Computed values

| formula | space group | system | theory | remark | result | experiment |
|---|---|---|---|---|---|---|
| InGe2As | I-42d | start: HSE06 | G₀W₀@HSE06 with spin-orbit coupling | - | G₀W₀ margin of the topological class 0.10 eV; E_inv (G0W0, negative for inverted bands) -0.10 eV; lasting inversion energy from one-shot GW -0.10 eV | - |
| Ta5C3 | R-3m | - | DFT-r2SCAN | - | E_form -0.7 eV atom⁻¹ | - |
| CaHfO | P4/nmm | - | DFT-r2SCAN | - | E_form -2.0 eV atom⁻¹ | - |
| Ga2RuOS2 | P21 | - | r²SCAN+rVV10 | - | mean atomic volume 17 Å³ per atom | - |
| Lu3B5O12 | Pmna | - | DFT-r2SCAN | - | E_form -3.1 eV atom⁻¹ | - |
| YCu3CrTc3O12 | R-3 | - | r²SCAN+U | - | shear elastic modulus 101 GPa; tensile modulus 264 GPa | - |
| W6Co6Si | R-3m | double counting: fixed, bands: r2scan, kelvin: 600 | r²SCAN+DMFT at 600 K with a fixed double counting, paramagnetic | - | Eg (DMFT, paramagnetic) 0.0 eV; mass renormalisation factor within DMFT 1.20; Sommerfeld coefficient γ per formula unit from DMFT 21.9 mJ/(mol K²); DMFT long-time local moment along one axis in the paramagnetic state, maximum over sites 0.10 μB; largest equal-time local moment along one axis in DMFT 1.42 μB | - |
| CaBi2SiO6 | P21/c | - | DFT-r2SCAN | - | density ρ 6.67 g cm⁻³; cohesive energy 5.11 eV atom⁻¹ | - |
| ScCo2Ga | Fm-3m | spin-unpolarized | DFT-r2SCAN | - | mean atomic volume 13 Å³ per atom | - |
| Cr6Co3NiSi2C2 | Ima2 | (0 1 1) surface plane | DFT-r2SCAN | - | surface energy γ 2.4 J/m² | - |
| Nb4B3C2 | Cmcm | - | DFT-r2SCAN | - | net magnetic moment μ 0.0 μB/atom | - |
| ScNbVMn3 | P63mc | - | DFT-r2SCAN | - | bulk modulus B 51 GPa | - |
| CaYMn2O6 | Pmc21 | - | DFT-r2SCAN | - | E_form -2.8 eV atom⁻¹ | - |
| Cu4I3Br | Pm | - | DFT-r2SCAN | - | mean atomic volume 27 Å³ per atom | - |
| ScClF6 | Cmcm | - | diffusion Monte Carlo on cohesion (with LDA's fixed nodes) | - | DMC atomization energy per atom 3.66 eV atom⁻¹ | - |
| SmAgUO5 | C2/m | - | DFT-r2SCAN | 4f moments left out; the magnetic order is undecided | net magnetic moment μ 0.0 μB/atom | - |
| LaInSe3 | Pnma | - | r²SCAN+rVV10 | - | calculated direct gap Eg^dir 0.90 eV | - |
| NiMo2O7 | Pc | - | r²SCAN+U+rVV10 | - | mean atomic volume 11 Å³ per atom | - |
| NiGa | P6/mmm | - | DFT-r2SCAN | - | shear elastic modulus 82 GPa; tensile modulus 207 GPa | - |
| VCo3B8 | Pm | - | a learned potential, on a structure that the potential relaxed and DFT didn't | - | volume after relaxation with a machine-learning interatomic potential instead of DFT 7.51 Å³ per atom; MLIP formation energy (MLIP-relaxed structure, no DFT relaxation) -0.100 eV atom⁻¹; ΔE_MLIP vs. competing phases (MLIP-relaxed, not DFT-relaxed) 265 meV/atom | - |
| Na2RuO4 | Fddd | - | DFT-HSE06 | - | calculated energy band gap 2.4 eV | - |
| In2SnO5 | P-1 | - | r²SCAN+rVV10 | - | density ρ 7.11 g cm⁻³; energy above the convex hull of competing phases 64 meV/atom; cohesive energy 4.74 eV atom⁻¹ | - |
| clinopyroxene MgGeO3 | C2/c | - | DFT-r2SCAN | - | mean atomic volume 11 Å³ per atom | volume 10.88 Å³/atom (293 K, diffraction) |
| Fe11O16 | Cc | - | r²SCAN+U | - | net magnetic moment μ 0.5 μB/atom | - |
| Mg6Ni3Fe2O12 | P-3m1 | - | r²SCAN+U | - | bulk modulus B 178 GPa | - |
| Li2Pb2S3 | C2/m | (11-2) surface | DFT-r2SCAN | - | surface energy γ 0.3 J/m² | - |
| CsClO4 | P4/ncc | - | DFT-r2SCAN | - | calculated energy band gap 6.6 eV | - |
| FeO(OH) | Cm | - | r²SCAN+U+rVV10 | - | density ρ 3.67 g cm⁻³; energy above the convex hull of competing phases 127 meV/atom | FeO(OH) (phase not stated): density 4.26 g/cm³ |
| CrHfTiO7 | P-3 | - | r²SCAN+rVV10 | - | density ρ 5.09 g cm⁻³; energy above the convex hull of competing phases 122 meV/atom; cohesive energy 6.26 eV atom⁻¹ | - |
| Ga2O3 | Pbcn | (100) surface | DFT-r2SCAN | - | surface energy γ 1.4 J/m² | - |
| WTe2 | P31m | - | r²SCAN+rVV10 | - | E_form 0.0 eV atom⁻¹ | WTe2 (Pmn21): formation enthalpy -38 kJ/mol (single crystal, 298.15 K, fluorine combustion calorimetry) |
| Nb3Mn | Immm | - | DFT-r2SCAN | - | density ρ 8.57 g cm⁻³; energy above the convex hull of competing phases 99 meV/atom; cohesive energy 5.55 eV atom⁻¹; N(EF) 0.61 per eV per atom | - |